{"compound": "ordered In0.4Al0.6As", "space_group": "No. 8", "method": "PBEsol+D3(BJ)", "calculated widest gap near the Fermi level [eV]": 0.870, "calculated gap between filled and empty levels [eV]": 0.870}
{"compound": "Cd2Zn3Se2Te3", "space_group": "R3m", "system": "(11-20) surface, 8.7 Å film", "method": "PBE", "mean distance to the nearest neighbour [Å]": 2.578, "distance between the film's outermost nuclei [Å]": 7.714, "shortest distance between two atoms [Å]": 2.418}
{"compound": "In5N2As3(11-20) surface", "space_group": "No. 160", "system": "d_slab = 5.9 Å", "method": "PET-OMAD-S (machine-learned potential)", "surface energy [J/m²]": 0.5}
{"compound": "Fe(1 1 0) surface", "space_group": "No. 225", "system": "d_slab = 12.0 Å", "method": "PBEsol", "remark": "doubtful", "density of states within about 0.2 eV of the Fermi level [states/eV per atom]": 1.870}
{"compound": "zinc-blende ZnS(1 1 0) surface", "space_group": "No. 216", "system": "d_slab = 7.6 Å", "method": "PBE", "remark": "doubtful: it includes the strain energy of another functional's geometry", "surface energy [J/m²]": 0.4}
{"compound": "Ti2CN", "space_group": "No. 166", "system": "neutral C self-interstitial, vs. pure elements, 28 atoms/cell", "method": "PET-OMat-S (machine-learned potential)", "defect formation energy [eV]": 5.4}
{"compound": "HfTa3C4", "space_group": "No. 221", "system": "neutral vacant C site (next to 2 Hf and 4 Ta), vs. pure elements, 32 atoms/cell", "method": "PBE", "defect formation energy [eV]": 0.8}
{"compound": "GeTe", "system": "(11-20) film, about 8 Å thick, with Sn for the outermost Ge", "method": "LDA", "electron affinity [eV]": 4.2}
{"compound": "TiVO4", "space_group": "No. 7", "method": "PBE", "remark": "doubtful: it includes the strain energy of another functional's geometry", "energy of formation [eV per atom]": -2.7}
{"compound": "ordered Sb2Se0.5S0.5Te2", "space_group": "No. 6", "system": "2D sheet, thickness 1 layer", "method": "LDA", "cleavage energy [J/m²]": 0.3}
{"compound": "hcp Co", "space_group": "P63/mmc", "system": "(0001) surface, 18.1 Å film", "experiment": "work function = 5.1 eV (hcp, (0001) face, 300 K, photoemission)", "method": "r2SCAN", "work function [eV]": 5.0}
{"compound": "η-TiNi3(0001) surface", "space_group": "No. 194", "system": "d_slab = 6.2 Å", "method": "PBE", "calculated band gap [eV]": 0.0}
{"compound": "Pb2Sn4S3Se3", "space_group": "Pm", "system": "neutral Se vacancy (site 3 of 3), 24-atom cell", "method": "PBEsol", "mean outward shift of the defect site's first shell of neighbours [Å]": -0.121, "largest shift of a host atom [Å]": 0.420}
{"compound": "Ag2CO3(0 0 1) surface", "space_group": "No. 11", "system": "d_slab = 4.9 Å", "method": "PBEsol", "electron affinity [eV]": 4.3}
{"compound": "TiNiGa(10-10) surface", "space_group": "No. 189", "system": "d_slab = 11.6 Å", "method": "r2SCAN", "density of states within about 0.2 eV of the Fermi level [states/eV per atom]": 0.756}
{"compound": "LaYCl6", "space_group": "No. 174", "method": "PBE0", "calculated band gap [eV]": 6.4}